Computed values

[r²SCAN] GeSi2O6 in #145, neutral oxygen vacancy (V_{O}): ΔM_tot per vacancy = 0.00 Bohr magnetons
[r²SCAN] gold scandium gallium oxide Au3Sc2GaO6 in #12: mean atomic volume = 13 Å^3/atom
[HSE06+D3] CsGeBr3 (cesium germanium bromide) in #19: ΔHf = -1.2 eV per atom
[r²SCAN] Ca10Sr4NaB5N15 in #83: ΔHf = -1.1 eV per atom
[r²SCAN] L12 hafnium trialuminide, (111) surface: work function = 4.4 eV
[r²SCAN] gadolinium tantalum tungsten oxide Gd8Ta7WO32 in #5: shear modulus of elasticity = 73 GPa, elastic modulus (E) = 190 GPa
[r²SCAN] Ba-Pt-Al compound BaPtAl3 in #107: net magnetization = 0.0 μB/atom
[HSE] Ca3GeO6 in #36: calculated band gap = 4.4 eV
[a Pourbaix diagram (r²SCAN+D3, with tabulated energies of ions and oxides)] Ga2Mg2Se3S2 in #164, pH: 7: Gibbs free energy relative to the stable Pourbaix phases at 1.23 V and pH 7 = 4.06 eV per atom, fraction of atoms, not counting oxygen and hydrogen, that pass into solution or the gas phase at pH 7 and a potential of 1.23 V = 78 %, volume of oxygen-bearing solid decomposition products relative to the original volume at 1.23 V and pH 7 = 0.3
[r²SCAN+rVV10] mercury zinc telluride HgZn7Te8 in #216: ΔHf = -0.5 eV per atom
[r²SCAN+D4] Sc2ZrC2Bi2 in #166: ΔHf = -0.3 eV per atom
[r²SCAN+rVV10] CdLuAsSe in #62: shear modulus of elasticity = 33 GPa, elastic modulus (E) = 83 GPa
[HSE] indium aluminum oxide In3AlO6 in #206: calculated min. direct gap = 3.28 eV, calculated Eg (with SOC) = 3.14 eV, mass per unit volume = 6.54 g/cm3, E_hull (compound itself excluded from the hull) = 71 meV per atom
[HSE] yttrium aluminum nitride YAl7N8 in #26: calculated band gap = 4.4 eV
[r²SCAN] NaAlO2 (sodium aluminate) in #194: mass per unit volume = 3.62 g/cm3, atomisation energy per atom = 5.37 eV per atom; vs expt.: NaAlO2 (orthorhombic, Pna21): density 2.754 g/cm³
[RPBE] cesium indium oxide Cs3InO3 in #14, (11-1) surface (remark: relaxed again to an a axis 6% longer than its try's): RPBE adsorption energy of H = -0.63 eV
[r²SCAN] silver cadmium oxide Ag15Cd4O20 in #83, (120) surface (remark: perhaps lowered by a distortion): surface energy = 0.5 J/m^2
[r²SCAN] lanthanum yttrium oxide LaY2O4 in #166, (10-11) surface: r2SCAN molecular adsorption energy of H2 = -0.35 eV
[r²SCAN] Na12Mg2In8Ge2Se5S19 in Pm, neutral In vacancy, In-rich: formation energy = 4.3 eV
[HSE] CdBeS2 in I-42d: calculated min. direct gap = 3.55 eV, calculated Eg (with SOC) = 3.54 eV, mass per unit volume = 4.06 g/cm3, E_hull (compound itself excluded from the hull) = 45 meV per atom
[r²SCAN] calcium germanide CaGe3 in #63: mass per unit volume = 4.88 g/cm3, E_hull (compound itself excluded from the hull) = 180 meV per atom, atomisation energy per atom = 3.67 eV per atom, electronic density of states at the Fermi level N(EF) = 0.33 per eV per atom
[r²SCAN] V2W2AlC3 in P63/mmc, neutral Al vacancy, Al-rich: formation energy = 1.4 eV
[r²SCAN] PX-phase lead titanate: mean atomic volume = 15 Å^3/atom; vs expt.: volume 14.65 Å³/atom (293 K, diffraction)
[r²SCAN+U] Na3Dy4Cu24PtO32 in Cm: ΔHf = -1.3 eV per atom